Task: estimate the harmonic phonons (r²SCAN, with PBEsol+U's Born charges) result for Sr4CoSbO8 (space group Cmmm).
Answer: r2SCAN-calculated lowest optical vibrational frequency at Γ (minus sign for imaginary modes) -21 1/cm, ω_max(Γ) (r2SCAN, no LO-TO splitting) 752 1/cm, minimum r2SCAN phonon frequency at cell-doubling zone-boundary points (negative if imaginary) -22 1/cm, frequency of the most unstable phonon mode from r2SCAN (negative, or 0 if all modes are stable) -22 1/cm and r²SCAN maximum phonon frequency ω_max 754 1/cm

Q: What does r²SCAN, harmonic give for hexagonal LiBC (space group P6_3/mmc)?
A: The r2SCAN-calculated lowest optical vibrational frequency at Γ (minus sign for imaginary modes) is 178 1/cm, the ω_max(Γ) (r2SCAN, no LO-TO splitting) is 1183 1/cm, the minimum r2SCAN phonon frequency at cell-doubling zone-boundary points (negative if imaginary) is 116 1/cm, the frequency of the most unstable phonon mode from r2SCAN (negative, or 0 if all modes are stable) is 0 1/cm, the r²SCAN maximum phonon frequency ω_max is 1277 1/cm and the phonon DOS centroid (r2SCAN) is 637 1/cm.
Experiment gives it a highest zone-centre phonon of 1172 cm⁻¹ (powder, 295 K, micro-Raman).

Q: What does PBEsol give for orthorhombic Sr2NiRh2 intermetallic (space group Cmce) (remark: the magnetic order is undecided)?
A: The largest atomic magnetic moment is 0.37 μ_B, the spontaneous magnetization is 0.09 T, the magnitude of the spin polarisation P at the Fermi energy is 24 % and the min(E_non-FM) − EFM is 0.0 meV per magnetic atom.

Q: What does r2SCAN give for monoclinic Tm3Zr intermetallic (space group P2_1/m)?
A: The volume per atom is 28 A^3/atom.

Task: estimate the r2SCAN result for tetragonal sodium rhodium oxide (Na4RhO4) (space group I4/m).
Answer: largest atomic magnetic moment 1.33 μ_B, spontaneous magnetization 0.00 T and min(E_non-FM) − EFM -9 meV per magnetic atom

Task: estimate the r2SCAN result for Rh2InSi (space group Pnma).
Answer: volume per atom 15 A^3/atom

Q: What does PBEsol+DMFT at 600 K, paramagnetic give for tetragonal calcium manganese oxide (Ca4MnO5) (space group I4/m)?
A: The largest single-axis instantaneous local moment from dynamical mean-field theory is 4.88 μ_B, the maximum single-axis long-lived local moment of the paramagnetic phase from DMFT is 4.86 μ_B and the theoretical energy gap of the paramagnetic state from dynamical mean-field theory is 4.55 eV.

Task: estimate the HSE06 result for triclinic vanadium oxide (V6O13) (space group P-1).
Answer: total magnetic moment per atom 0.0 μB/atom